First-principles data

## GeS (germanium monosulfide), two-dimensional (2D) nanosheet
HSEsol results
VBM depth below vacuum: 4.82 eV

## baddeleyite-type hafnia, (0 1 0)-oriented surface, 7.8 Å thick film
GGA-PBE results
VBM depth below vacuum: 3.78 eV

## GeSiO4 [Cmmm, no. 65], (0 1 0)-oriented surface, 12.2 Å thick film
DFT-LDA results
VBM depth below vacuum: 8.08 eV

## In2GaAs3, slab cut parallel to the (11-20) plane, around 11 Å thick, {110} surface in the parent cubic setting, substitutional P on the outermost As sites
HSE06@PBE results
VBM depth below vacuum: 5.36 eV

## Al5PAs3Sb [R3m, no. 160], (11-20)-oriented surface, 4.1 Å thick film
GGA-PBE results
VBM depth below vacuum: 5.58 eV

## 3R-molybdenum diselenide, two-dimensional (2D) nanosheet, 1 layer thick
r²SCAN+rVV10 results
VBM depth below vacuum: 5.53 eV

## zinc-blende SiGe [F-43m, no. 216], (1 1 0)-oriented surface, 9.8 Å film with H-terminated surfaces
DFT-LDA results
VBM depth below vacuum: 4.50 eV

## PdF4 [I41md], (100) surface, 13.2 Å film
GGA-PBEsol results
VBM depth below vacuum: 8.75 eV

## GaAlS3 [C2/m], (001) surface, 20.3 Å film
r²SCAN results
VBM depth below vacuum: 6.79 eV

## HfSiO4 [F-43m], (110) surface, 8.7 Å film
GGA-PBE results
VBM depth below vacuum: 5.87 eV

## rutile TiO2 [P42/mnm], (100) surface, 11.5 Å film
GGA-PBE results
VBM depth below vacuum: 7.61 eV
experiment: TiO2 (P42/mnm): ionisation energy = 8.2 eV ((110) face)

## SnSi3 [Pmma, no. 51], (1 0 0)-oriented surface, 7.9 Å film with H-terminated surfaces
GGA-PBE results
VBM depth below vacuum: 4.66 eV

## Bi2Sb2SeTe5 [Pm, no. 6], two-dimensional (2D) nanosheet, 1 layer thick
DFT-LDA results
remark: doubtful
VBM depth below vacuum: 5.27 eV

## beta-silicon nitride, (0001)-oriented surface, 7.3 Å thick film
GGA-PBE results
VBM depth below vacuum: 5.57 eV

## InGaAlSb3 [P3m1, no. 156], (11-20)-oriented surface, 4.4 Å thick film
PBE+D3(BJ) results
VBM depth below vacuum: 4.83 eV

## Ge2Si3 [C2/m, no. 12], (1 1 0)-oriented surface, 7.7 Å film with H-terminated surfaces
GGA-PBEsol results
VBM depth below vacuum: 4.79 eV

## GaAlP2 [R3m, no. 160], (11-20)-oriented surface, 11.7 Å thick film
LAK results
VBM depth below vacuum: 5.97 eV

## MgCdZn3S5 [R3m, no. 160], (11-20)-oriented surface, 3.8 Å thick film
r²SCAN results
VBM depth below vacuum: 6.28 eV

## scheelite-type zirconium germanate, (0 0 1)-oriented surface, 10.5 Å thick film
GGA-PBEsol results
VBM depth below vacuum: 7.53 eV

## rock-salt ScN [Fm-3m], (001) surface, 4.5 Å film
PBE+D2 results
VBM depth below vacuum: 3.37 eV

## layered hexagonal aluminum nitride [P63/mmc, no. 194], (10-10)-oriented surface, 8.6 Å thick film
PBE0@PBE results
VBM depth below vacuum: 5.95 eV
experiment: AlN (P63mc): ionisation energy = 9.5 eV (air-exposed epitaxial film, unchanged after sputter and anneal, synchrotron ARUPS)

## PAsO4 [Pnma, no. 62], two-dimensional (2D) nanosheet, 2-layer-thick film
PBEsol+D3(BJ) results
VBM depth below vacuum: 8.29 eV

## In2Al3As5 [Imm2, no. 44], (1 0 0)-oriented surface, 4.1 Å thick film
GGA-PBEsol results
VBM depth below vacuum: 5.45 eV

## cubic silver(I) oxide, (1 1 1)-oriented surface, 10.9 Å thick film
HSEsol results
VBM depth below vacuum: 5.83 eV